Calculated properties

| crystal | space group | case | method | remark | ionization potential [eV] | experiment |
|---|---|---|---|---|---|---|
| SnSb2Te4 | - | neutral tellurium vacancy (6-fold site) in a sheet, 28-atom simulation cell | GGA-PBEsol | doubtful | 4.4 | - |
| α-GeSe | Pnma | sheet, 4 layers | r²SCAN | - | 4.7 | GeSe (orthorhombic (GeS-type, Pnma)): ionisation energy 5.47 eV (photoemission) |